Computed values

formula & symmetry & functional & remark & net spin moment [μB per atom] & measured \\
\hline
CsHf2Zr4As4Te4 & P2/m & r²SCAN & - & 0.0 & - \\
orthorhombic Li$_2$CuVSe$_2$S$_2$ & Pmm2, no. 25 & r²SCAN & - & 0.0 & - \\
orthorhombic Zn$_3$Ru$_8$Te$_{19}$ & Pmn2$_1$, no. 31 & r²SCAN+rVV10 & - & 0.0 & - \\
cubic CoSn$_3$F$_3$ & Pm$\bar{3}$m, no. 221 & r²SCAN+rVV10 & - & 0.0 & - \\
orthorhombic Cs$_2$WSe$_4$ & Pnma, no. 62 & r²SCAN+rVV10 & - & 0.0 & - \\
rhombohedral Sr$_2$Be$_2$Al$_2$O$_7$ & R$\bar{3}$m, no. 166 & r²SCAN+rVV10 & - & 0.0 & - \\
orthorhombic Hf3NTl & Cmcm & r²SCAN & - & 0.0 & - \\
TmCuAsO & P4/nmm & r²SCAN & 4f moments left out & 0.0 & - \\
tetragonal ZnBeO$_2$ & I$\bar{4}$2d, no. 122 & HSE06 & - & 0.0 & - \\
cubic Ti$_3$PtN & Pm$\bar{3}$m, no. 221 & r²SCAN & - & 0.0 & - \\
half-Heusler HfNiSn & F-43m & r²SCAN & - & 0.0 & - \\
pyrochlore Lu$_2$V$_2$O$_7$ & - & r²SCAN+U & - & 0.2 & net moment = 0.176 μB/atom (at 5 K, by magnetisation measurements, on a polycrystal) \\
orthorhombic TbScGeSiH$_2$ & Amm2, no. 38 & r²SCAN & 4f moments left out & 0.0 & - \\
Cu2In2Te3S & C2 & r²SCAN+rVV10 & - & 0.0 & - \\
Ca3MgPd3 & Cmcm & PBEsol & - & 0.0 & - \\
rhombohedral Li$_2$PbSnBi$_5$Sb & R3m, no. 160 & r²SCAN+rVV10 & - & 0.0 & - \\
monoclinic Cs$_4$Hg$_3$Zn$_3$Ge$_2$Se$_{12}$ & C2/c, no. 15 & r²SCAN & - & 0.0 & - \\
monoclinic NaP$_4$N$_7$ & C2/c, no. 15 & r²SCAN+rVV10 & - & 0.0 & - \\
orthorhombic Re$_3$CoOs & Ama2, no. 40 & r²SCAN & - & 0.0 & - \\
rhombohedral SrMn(CO$_3$)$_2$ & R$\bar{3}$c, no. 167 & r²SCAN+U & - & 0.0 & - \\
tetragonal AgZn$_2$InTe$_4$ & I$\bar{4}$, no. 82 & r²SCAN+rVV10 & - & 0.0 & - \\
hexagonal CrV$_3$N$_4$ & P$\bar{6}$m2, no. 187 & r²SCAN & - & 0.0 & - \\
SrFe3NiP12 & R-3 & r²SCAN & - & 0.0 & - \\
tetragonal KNa$_3$Ba$_4$Mg$_4$Ga$_4$Se$_{16}$ & I$\bar{4}$, no. 82 & r²SCAN & - & 0.0 & - \\